First-principles data

* monoclinic CsAgAu2Se2 (C2/m), +0.8% (001) biaxial strain: r2SCAN hole effective mass m_h* harmonically averaged over directions 0.496 m0, strain energy 0.211 meV/atom, average in-plane stress (tensile positive) 0.126 GPa
* trigonal Ta2Sn2S7Se (P3m1): PBEsol+SOC density of states N(E) averaged over approximately E_F ± 0.4 eV 0.316 states/eV per atom
* cubic In7Te (Fm-3m), -0.75% strain applied along the [110] axis: HSE06 (remark: doubtful: the k-mesh, or the interpolation on it, may be too coarse) density of states N(E) averaged over approximately E_F ± 0.2 eV 0.395 states/eV per atom, strain energy -0.294 meV/atom, stress along the uniaxial loading direction (positive for tension) 0.132 GPa
* tetragonal TaGeNi12Ga2 (I4/mmm): PBEsol E_f -0.35 eV per atom
* orthorhombic Ca3SiO (Imma), +0.5% strain applied along the [010] axis: SOGGA V/N 20.3 A^3/atom; vs experimental value: unstrained Ca3SiO (Pnma): volume = 20.98 Å³/atom (diffraction)
* tetragonal HfOSe (P4/nmm), -0.75% (110) biaxial strain: r2SCAN strain energy 1.545 meV/atom, average in-plane stress (tensile positive) -2.147 GPa
* triclinic C16H10CdN4O2 (P-1): HSE06+D3(BJ) V/N 10.1 A^3/atom
* hexagonal Ti2N2Se (P6_3/mmc), at the lattice parameters of Hf2N2Se: HSE06 density of states N(E) averaged over approximately E_F ± 0.2 eV 0.084 states/eV per atom
* Cr4ZnGa (P4/nmm): PET-OMat-S (machine-learned potential) (remark: not the ground state) min. optical phonon freq. at Γ (imag. as negative) 57.12 cm⁻¹
* hexagonal FePdS2 (P-6m2), -2% strain applied along the [0001] axis: HSE06 magnetization M 0.69 Bohr magnetons per atom
* tetragonal Hf2CrIr (P4/mmm): PBEsol bulk modulus B_0 184 GPa
* hexagonal FePdNi6 (P-6m2): r2SCAN magnetization M 0.99 Bohr magnetons per atom
* Hf3As4 (C2/m): PET-MAD-S 1.6 (machine-learned potential) V/N 21.5 A^3/atom
* MnNi2InN (P4/mmm): HSE06 density of states N(E) averaged over approximately E_F ± 0.2 eV 0.213 states/eV per atom, near-E_F spin polarization -41.75 %, largest single-site spin moment (m_max) 3.621 μ_B
* tetragonal UPSe (P4/nmm): WC magnetization M 0.68 Bohr magnetons per atom; vs experimental value: UPSe (I4/mmm): saturation moment per atom = 0.3433 μB (5 K, spontaneous moment from easy-axis magnetisation)
* TiPt7 (Fm-3m): r2SCAN ρ 19.25 g/cm^3, mean nearest-neighbor separation 2.783 Å, a 7.872 Å, average nearest-neighbor distance at the 12-coordinate Pt site 2.783 Å
* tetragonal Ni2Al3 (I4/mmm): HLE17 density of states N(E) averaged over approximately E_F ± 0.2 eV 0.259 states/eV per atom
* monoclinic Y2ZnPtO6 (C2/m): r2SCAN E_f -2.46 eV per atom
* Sr3Bi2Se4Te2 (R-3m): r2SCAN+D3(BJ) E_f -1.45 eV per atom
* trigonal Ca6SbP5 (P31m): vdW-DF3-opt2 (remark: doubtful: it includes the strain energy of another functional's geometry) E_f -1.09 eV per atom
* tetragonal GaAl4N5 (I4/m): PET-MAD-S 1.6 (machine-learned potential) V/N 8.5 A^3/atom
* tetragonal CaGeTe2 (P4/mmm): vdW-DF-cx (remark: without LO-TO splitting) maximum zone-center phonon frequency (no LO-TO splitting) 209 cm⁻¹
* rhombohedral SrZnO2 (R-3m), -1% (10-10) biaxial strain: vdW-DF2 V/N 20.0 A^3/atom; vs experimental value: unstrained SrZnO2 (Pnma): volume = 13.90 Å³/atom (diffraction)
* orthorhombic CaN6 (Fddd), -3.6% (100) biaxial strain: r2SCAN (remark: doubtful) hole effective mass m_h* harmonically averaged over directions 4.018 m0
* cubic CsNa2Bi (Fm-3m), at the lattice parameters of CsNa2Sb: LDA elastic constant C44 12.29 GPa, polycrystalline Poisson's ratio ν (Hill average) 0.256, longitudinal wave velocity of the polycrystalline aggregate 2.867 km s⁻¹, shear sound speed (polycrystalline) 1.643 km s⁻¹, elastic-constant Debye temperature T_D 174.4 K
* hexagonal Kr (P6_3/mmc): RS-DDH calculated minimum direct band gap 11.89 eV; vs experimental value: Kr (Fm-3m): optical gap = 10.17 eV (n=1 exciton in vacuum-ultraviolet absorption)
* monoclinic Ga2SeS (P2/m): HSE06+D3 V/N 23.6 A^3/atom
* trigonal Ba3FeTa2O9 (P-3m1), +3% (0001) biaxial strain: r2SCAN+rVV10 (remark: doubtful: the cells may be in different spin or electronic states, so their differences needn't come from the stated change) largest single-site spin moment (m_max) 3.635 μ_B, strain energy 12.05 meV/atom, average in-plane stress (tensile positive) 7.284 GPa
* trigonal Cu2GaAlO4 (P-3m1), +1.6% (0001) biaxial strain: PBEsol (remark: doubtful: two programs disagree under PBEsol) hole effective mass m_h* harmonically averaged over directions 3.723 m0
* monoclinic La3B2C2N2 (C2/m): WC density of states N(E) averaged over approximately E_F ± 0.2 eV 0.226 states/eV per atom
* trigonal CdHfN2 (P3m1), at the lattice parameters of ZnHfN2: HSE06 mean nearest-neighbor separation 2.078 Å, average nearest-neighbor distance at the 4-coordinate Cd site 2.170 Å
* rhombohedral Ir3CuAl3 (R3m), -3.6% (10-10) biaxial strain: OFR2 density of states N(E) averaged over approximately E_F ± 0.2 eV 0.590 states/eV per atom